Simulation summary

| crystal | symmetry | case | functional | remark | result | lab value |
|---|---|---|---|---|---|---|
| cubic ZnLa | Pm-3m, No. 221 | lattice fixed to that of MgLa | DFT-LDA | - | electronic DOS in a window of about ±0.2 eV centered on the Fermi energy 1.141 states/eV per atom; mean magnitude of the group velocity on the Fermi surface 3.557 10⁵ m/s; polarization-averaged intraband plasma energy 4.319 eV; direction-averaged ρλ 12.67 10⁻¹⁶ Ω m² | - |
| trigonal ScYAlN3 | P3m1, No. 156 | - | GGA-PBEsol | - | formation energy from the elements -1.63 eV/atom | - |
| trigonal CoRh2Al3 | P-3m1, No. 164 | - | GGA-PBEsol | - | crystallographic density D_x 7.611 g/cm3; average nearest-neighbor distance 2.507 Å; lattice parameter a 4.137 Å; cell length c 5.088 Å; mean separation ⟨d⟩ between cobalt and its 8 closest neighbors 2.527 Å; mean separation ⟨d⟩ between rhodium and its 8 closest neighbors 2.542 Å | - |
| cubic YRh2 | Fd-3m, No. 227 | - | PET-OMAD-S (machine-learned potential) | without LO-TO splitting | highest phonon wavenumber at q = 0 (without LO–TO splitting) 272 cm⁻¹ | - |
| MoAu3 | Fm-3m | - | GGA-PBE | not the ground state | largest local magnetic moment (spin contribution) 1.138 μB | - |
| FeSi-type PdAl | - | - | GGA-PBEsol | - | atomic volume 14.3 Å³ per atom | - |
| anatase (TiO2) | - | under 4.5 GPa | Buckingham (force field) | without LO-TO splitting | highest phonon wavenumber at q = 0 (without LO–TO splitting) 858 cm⁻¹ | TiO2 (anatase, I41/amd) at ambient pressure: highest zone-centre phonon = 639 cm⁻¹ (powder, Raman) |
| β-WB | - | - | GGA-PBEsol | - | crystallographic density D_x 15.75 g/cm3; average nearest-neighbor distance 2.087 Å; lattice parameter a 3.151 Å; cell length b 8.440 Å; cell length c 3.087 Å; mean bond length between the W site and its 7 nearest neighbours 2.348 Å | density = 15.72 g/cm³ (β, orthorhombic), a = 3.135, b = 8.454, c = 3.066 Å (on the paper's own axes) |
| trigonal RuNbN2 | P-3m1, No. 164 | lattice fixed to that of TaNbN2 | r²SCAN | - | electronic DOS in a window of about ±0.2 eV centered on the Fermi energy 0.772 states/eV per atom | - |
| rutile IrO2 | - | under 9 GPa | DFT-LDA | - | atomic volume 10.1 Å³ per atom | IrO2 (P42/mnm) at ambient pressure: volume = 10.68 Å³/atom (diffraction) |
| TiHfCN | P4/mmm | - | MACE-MPA-0 (machine-learned potential) | - | VRH shear modulus G 192.1 GPa; Hill-averaged Young's modulus 467.4 GPa; second-order elastic constant C11 545.2 GPa; second-order elastic constant C12 177.2 GPa; second-order elastic constant C13 114.1 GPa; second-order elastic constant C33 573.1 GPa | - |
| C15 LaAl2 | - | - | GGA-PBEsol | without LO-TO splitting | highest phonon wavenumber at q = 0 (without LO–TO splitting) 329 cm⁻¹ | - |